{"formula": "rhombohedral Ba₂AuP", "sg": "R3m", "xc": "DFT-PBEsol", "conduction-band effective mass [mₑ]": 0.39}
{"formula": "triclinic ZnGaAlSeTe₃", "sg": "P1", "xc": "HSE12", "transverse wave speed cT in a polycrystalline solid [km/s]": 2.109, "ΘD (elastic) [K]": 225.9}
{"formula": "orthorhombic CsPbBr₃", "sg": "Pnma", "xc": "DFT-HSE06", "calculated band-gap energy [eV]": 3.72}
{"formula": "orthorhombic InSb", "sg": "Cmcm", "case": "+3.6% biaxial strain in the (010) plane, other dimensions held", "xc": "DFT-PBEsol", "remark": "without LO-TO splitting", "maximum zone-center phonon frequency (no LO-TO splitting) [1/cm]": 142, "measured": "unstrained InSb (zincblende, F-43m): highest zone-centre phonon 179.6 cm⁻¹ (300 K, polarized micro-Raman)"}
{"formula": "Ga3AlP2As2", "sg": "Fmm2", "xc": "r2SCANh", "calculated band-gap energy [eV]": 2.05}
{"formula": "monoclinic MgCd₃SeTe₂S", "sg": "Pm", "xc": "MACE-MPA-0 (machine-learned potential)", "VRH shear modulus G [GPa]": 14.13, "modulus of elasticity (Hill average) [GPa]": 37.81, "maximum phonon frequency at Γ (simulation cell) [1/cm]": 292.3, "energy of mixing ΔE_mix (reference states: MgCd₃SeTe₃ and MgCd₃SeS₃, both in space group Amm2) [meV per atom]": 24.34, "Poisson's ratio (Voigt–Reuss–Hill average)": 0.338, "polycrystalline longitudinal sound velocity [km/s]": 3.484}
{"formula": "ZnO", "sg": "F-43m", "xc": "DFT-PBEsol", "bulk modulus B [GPa]": 145, "measured": "ZnO (4-coordinated): bulk modulus 142.6 GPa"}
{"formula": "monoclinic Pd₅Sn", "sg": "C2", "xc": "WC", "average DOS within approximately ±0.2 eV of the Fermi level [states/eV per atom]": 0.657}
{"formula": "tetragonal FeSi₂", "xc": "vdW-DF3-opt1", "wavenumber of the lowest-lying optical phonon at the Brillouin zone centre (negative if imaginary) [1/cm]": 224.2}
{"formula": "NaZnSb", "sg": "P63/mmc", "xc": "DFT-r2SCAN", "conduction-band effective mass [mₑ]": 0.09}
{"formula": "rhombohedral GeCrTe₃", "sg": "R3̄", "xc": "rVV10", "net spin moment [μB/atom]": 0.60, "measured": "net moment 0.6 μB/atom (roughly, at 2 K, by SQUID magnetometry, on a single crystal)"}
{"formula": "trigonal TiTa₃C₂", "sg": "P3m1", "xc": "HISS", "remark": "doubtful: the cell is unstable against strain in DFT", "bulk modulus B [GPa]": 266}
{"formula": "tetragonal Sr₃Sc₂O₆", "sg": "I4/mmm", "xc": "DFT-PBEsol", "elastic stiffness constant C13 [GPa]": 64.77, "elastic stiffness constant C33 [GPa]": 184.8, "elastic stiffness constant C44 [GPa]": 48.08, "Poisson's ratio (Voigt–Reuss–Hill average)": 0.296, "polycrystalline longitudinal sound velocity [km/s]": 6.293, "transverse wave speed cT in a polycrystalline solid [km/s]": 3.385}
{"formula": "Y2ZnGeO6", "sg": "R-3", "xc": "LAK", "remark": "doubtful: it includes the strain energy of another functional's geometry", "E_form [eV atom⁻¹]": -2.83}
{"formula": "cubic CaMgLa₂", "sg": "Fm3̄m", "xc": "DFT-r2SCAN", "E_form [eV atom⁻¹]": 0.01}
{"formula": "SrSnBr6", "sg": "Fm-3m", "xc": "DD-RSH-CAM", "calculated band-gap energy [eV]": 3.65}